DFT results

r2SCAN+rVV10 run on indium(III) antimonide finished: D_calc = 5.67 g/cm3, energy above the convex hull of competing phases = -185 meV/atom, cohesive energy (E_coh) = 2.92 eV/atom; vs measured: density 5770 kg/m³ (cubic -43m), cohesive energy 538 kJ/mol (zincblende, 298 K, atomization enthalpy from thermochemical data)
DFT-r2SCAN run on Br5 Cs3 Na2 (Cmmm) finished: D_calc = 3.58 g/cm3, energy above the convex hull of competing phases = 60 meV/atom, cohesive energy (E_coh) = 2.96 eV/atom
DFT-r2SCAN run on Co4 Li3 S8 (P-3m1) finished: atomic volume = 15 Å^3/atom
DFT-r2SCAN run on strontium iodide (Fm-3m) finished: heat of formation = -1.9 eV/atom; vs measured: SrI2 (Pbca): formation enthalpy -558.1 kJ/mol (298 K)
DFT-PBEsol run on AuBe5-type ZrNi5 (F-43m) finished: D_calc = 8.86 g/cm3, electronic DOS g(EF) = 1.16 per eV per atom
DFT-r2SCAN run on Fe2 Mn1 Si1 (P4/mmm) finished: heat of formation = -0.2 eV/atom
DFT-r2SCAN run on LiGaSi2O6 (Ibam) finished: computed smallest direct gap = 5.38 eV
DFT-PBE run on Rb4EuSi2Se6 (C2) finished: heat of formation = -1.1 eV/atom
r2SCAN+U run on Fe2 O5 Sr3 (Immm) finished: maximum local magnetic moment = 3.37 μB, Js = 0.00 T, magnetic energy difference ΔE = E_other − EFM (lowest-energy other order) = -105 meV per magnetic atom; vs measured: ordered moment 2.76 μB (for Fe, 1.4 K, neutron powder diffraction)
r2SCAN+rVV10 run on iron(II) selenide (Pnma) finished: net spin moment = 0.0 μB/atom
r2SCAN+U run on Ca3 Fe1 O6 Rh1 (R-3c) finished: heat of formation = -2.4 eV/atom
a learned potential, on a structure that the potential relaxed and DFT didn't run on Bi3 Mg2 Ni3 (R-3m) finished: mean atomic volume of the structure optimised with a machine-learned potential and not with DFT = 19.40 Å^3/atom, MLIP formation energy (MLIP-relaxed structure, no DFT relaxation) = -0.124 eV/atom, ΔE_MLIP vs. competing phases (MLIP-relaxed, not DFT-relaxed) = 58 meV/atom